h-MgO (space group P63/mmc) was studied in WC, where its computed minimum direct band gap equals 3.054 eV. As measured, MgO (NaCl type, Fm-3m) has a band gap of 8.0 eV.

Within r²SCAN, Li2ZnFeF7 (space group Ima2) is found to have a maximum local spin moment of 4.290 μB.

Within LDA+SOC, fcc cobalt is found to have a N(E) within ~0.2 eV of EF of 1.185 states/eV per atom, a ⟨vF⟩ of 3.544 10⁵ m/s and a maximum local spin moment of 1.583 μB. Experiment gives Co (cubic close-packed (fcc), nanocrystalline, Fm-3m) an ordered moment of 1.8 μB (film, 21.6 nm, for Co, 300 K, SQUID magnetometry).

Ga2Al2BP5 (space group R3m) (-1.5% uniaxial strain along [11-20]) was studied in GFN1-xTB (tight binding), where its mean atomic volume equals 19.9 Å³ per atom.

MnWSi2 (space group Amm2) was studied in GGA-PBEsol, where its computed energy band gap equals 0.00 eV.

Within GGA-PBE, ScInGa2O6 (space group R3) (+1.5% equibiaxial strain in (0001)) is found to have a lattice parameter a of 5.332 Å, a cell parameter along the c axis of 14.05 Å, a theoretical density of 5.692 g/cc, an average nearest-neighbor distance of 2.017 Å, a shortest Sc nearest-neighbour distance of 2.084 Å and a longest Sc bond length in the first coordination shell of 2.227 Å.

Within GGA-PBE, BaPbHf2O6 (space group P4/mmm) is found to have a computed energy band gap of 3.45 eV.

Sc3InN4 (space group C2/m) was studied in GGA-PBEsol, where its bulk modulus equals 203 GPa.

GeSiO4 (space group Cmmm) (+2% [010] uniaxial strain) was studied in GW (G0W0 from LDA), where its computed minimum direct band gap equals 5.267 eV.

Within r2SCAN+D3(BJ), PtTe (space group R-3m) (-3.6% equibiaxial strain in (10-10)) is found to have a N(E) within ~0.2 eV of EF of 0.450 states/eV per atom, a ⟨vF⟩ of 8.487 10⁵ m/s, a ΔE vs. the undeformed cell of 18.56 meV per atom and an average in-plane stress (tensile positive) of -3.628 GPa.

Within vdW-DF-cx, Pb4Sb2S5Te2 (space group R-3m) (uniaxial strain ∥ [1-100]: -2.4%, transverse dimensions constant) is found to have a ΔE vs. the undeformed cell of 4.871 meV per atom and a longitudinal stress in uniaxial tension (+) or compression (−) of -2.378 GPa.

Within revPBE, Pt4GeSi3 (space group Pmn21) is found to have a computed energy band gap of 0.00 eV.

Within GGA-PBEsol, rhombohedral nickel(II) sulfide is found to have a N(E) within ~0.2 eV of EF of 0.465 states/eV per atom.

MoCoSi (space group F-43m) was studied in GGA-PBE, where its elastic stiffness c12 equals 153.7 GPa, its elastic stiffness c44 equals 85.02 GPa, its maximum local spin moment equals 0.444 μB, its Hill-averaged Poisson ratio equals 0.324, its isotropic aggregate VP equals 6.648 km s⁻¹ and its transverse wave speed cT in a polycrystalline solid equals 3.393 km s⁻¹.

Within GGA-PBE, h-TiAl2 (+1.2% [100] uniaxial strain) is found to have a N(E) within ~0.2 eV of EF of 0.460 states/eV per atom, a ΔE vs. the undeformed cell of 1.174 meV per atom and a longitudinal stress in uniaxial tension (+) or compression (−) of 1.991 GPa.

In6P3As2Sb (space group P3m1) (-0.5% equibiaxial strain in (0001)) was studied in PBE0, where its computed energy band gap equals 0.42 eV.

Within LDA (VWN), Mo2SeTe3 (space group P3m1) (-3% [0001] uniaxial strain) is found to have a computed energy band gap of 0.37 eV.

Cd2Zn3S4Se (space group R3m) was studied in r2SCAN+rVV10, where its computed energy band gap equals 1.69 eV.

GaAlAs2 (space group P3m1) was studied in GFN1-xTB (tight binding), where its elastic stiffness c44 equals 23.84 GPa, its Hill-averaged Poisson ratio equals 0.293, its Vickers hardness HV from an empirical formula equals 4.442 GPa, its isotropic aggregate VP equals 4.735 km s⁻¹, its transverse wave speed cT in a polycrystalline solid equals 2.560 km s⁻¹ and its θD from the mean sound velocity equals 300.0 K.

A sheet of InGaSe3 was studied in DFT-LDA (remark: doubtful), where its conduction band minimum below the vacuum level equals 5.88 eV.

Within PET-OMat-S (machine-learned potential), InCd3 (space group Pm-3m) (on the lattice of NbCd3) is found to have an isotropic aggregate VP of 3.427 km s⁻¹, a transverse wave speed cT in a polycrystalline solid of 1.083 km s⁻¹ and a θD from the mean sound velocity of 135.1 K.

Within r²SCAN, Ba2TiPbO6 (space group Amm2) (+1.5% equibiaxial strain in (001)) is found to have a longest Ba bond length in the first coordination shell of 3.057 Å and a lattice strain Δd/d0 of the (001) planes of -1.010 %.

Within SCAN, TaNb2CN2 (space group P-6m2) (remark: doubtful: it includes the strain energy of another functional's geometry) is found to have a ΔHf of -0.99 eV per atom.

HfZr2TaSe8 (space group C2/m) ([001]–[010] shear strain: +1.2%) was studied in r2SCAN+D3(BJ), where its ΔE vs. the undeformed cell equals 0.539 meV per atom and its τ equals 0.595 GPa.

CdZn3S4 (space group P3m1) (-1.5% equibiaxial strain in (0001)) was studied in GGA-PBEsol, where its mean atomic volume equals 20.1 Å³ per atom.

CdZnSb4 (space group F222) was studied in GGA-PBEsol (remark: doubtful), where its N(E) within ~0.2 eV of EF equals 0.057 states/eV per atom.

A sheet of SnPt2S2Te3Se (-1.2% uniaxial strain along the shortest lattice vector) was studied in r2SCAN+rVV10 (remark: doubtful), where its VBM depth below vacuum equals 5.52 eV.

Within PET-MAD-S 1.6 (machine-learned potential), SnGeBi2Te5 (space group Cm) (+3.6% [100] uniaxial strain) is found to have a mean atomic volume of 35.0 Å³ per atom.

A sheet of TiHf2S4Se2 was studied in GGA-PBE, where its average nearest-neighbor distance equals 2.520 Å, its thickness between the outermost atoms equals 3.277 Å, its lattice parameter a equals 3.620 Å, its b equals 18.75 Å and its Hf-site bond length averaged over the 6 nearest neighbours equals 2.586 Å.

rock-salt zirconium nitride was studied in r²SCAN, where its mean atomic volume equals 12.1 Å³ per atom. Experimentally, ZrN (Fm-3m) has a volume of 11.99 Å³/atom (diffraction).

Ge3Si (space group P-6m2) was studied in GFN1-xTB (tight binding), where its computed energy band gap equals 0.00 eV.

Within LAK, TaNbCN (space group P4/mmm) (-2.4% biaxial strain in the (100) plane) is found to have a N(E) within ~0.2 eV of EF of 0.377 states/eV per atom and a ⟨vF⟩ of 9.083 10⁵ m/s.